Computed values

crystal, space group, case, theory, remark, result, measured
MnFeGaAs, P21, +2.25% biaxial strain in the (010) plane, DFT (PBE), -, calculated band gap 0.00 eV, -
BaCaHf2O6, Pmm2, -, SevenNet-0 (machine-learned potential), -, enthalpy of formation -3.36 eV/atom, -
Sn2Ge2SeSTe2, Pm, +3% biaxial strain in the (001) plane, HSEsol, "doubtful: the step to a band edge, which was taken from another method's bands, may not hold here", calculated minimum direct energy gap 0.671 eV, -
Ba2BiTaO6, "R-3, #148", -1% biaxial strain in the (0001) plane, PBE0@PBE, -, calculated minimum direct energy gap 4.512 eV, "Ba2BiTaO6 (R-3): band gap 3.2 eV (film, 40 nm, optical absorption)"
Pb2SnSeTe2, "P-3m1, #164", -, PET-OMat-S (machine-learned potential), -, C44 34.31 GPa; νH 0.289; longitudinal sound speed in the polycrystalline material 3.044 km s⁻¹; transverse wave speed cT in a polycrystalline solid 1.658 km s⁻¹; θD^el 172.0 K, -
AsSbSeTe2, -, "sheet, +6% biaxial strain in its plane", DFT (PBEsol), -, strain energy 53.44 meV per atom; average in-plane stress (tensile positive) 4.466 N/m, -
SnPb3, Fm-3m, -, PET-OMat-S (machine-learned potential), -, C11 41.37 GPa; C12 48.25 GPa; C44 19.53 GPa, -
MgCd3ZnTe5, "Cm, #8", -1% biaxial strain in the (001) plane, DFT (r2SCAN), -, maximum distance from Mg to its first-shell neighbors 2.800 angstrom; out-of-plane strain normal to (001) 1.099 %, -
VPd5Br2, -, sheet, DFT (PBE), -, WF 4.63 eV, -
W4SeTe7, P3m1, +2% biaxial strain in the (0001) plane, rev-vdW-DF2, -, "average in-plane normal stress (+ tensile, − compressive) 3.006 GPa", -
In5P3As2, R3m, -, PET-MAD-S 1.6 (machine-learned potential), -, cell volume per atom 26.8 A^3/atom, -
CsCu2I3, "Cmcm, #63", -, hybrid DFT (HSE06), -, calculated band gap 3.60 eV, -
beta-HGaO2, -, at 10 GPa, DFT (PBE), -, a 2.957 angstrom; b lattice parameter 4.275 angstrom; unit cell dimension c 4.875 angstrom; mass density 5.536 g/cm^3; mean nearest-neighbour distance 1.373 angstrom; mean Ga-site bond distance (CN = 6) 1.995 angstrom, "HGaO2 (orthorhombic, Pnma) at ambient pressure: density 5.23 g/cm³ (298 K)"
tetragonal PbTiO3, -, +3.6% uniaxial strain along [001], hybrid DFT (HSE06), -, calculated band gap 3.32 eV, -
cubic TiH2, -, -, PET-OMAD-S (machine-learned potential), -, cell volume per atom 7.0 A^3/atom, volume 7.42 Å³/atom (diffraction)
CoCu, P4/nmm, -, DFT (PBEsol), -, "c-axis Drude plasma frequency 5.738 eV; product of resistivity and electron mean free path, averaged over directions 6.395 10⁻¹⁶ Ω m²; basal-plane ρλ 5.716 10⁻¹⁶ Ω m²; out-of-plane (c-axis) ρλ product 8.387 10⁻¹⁶ Ω m²", -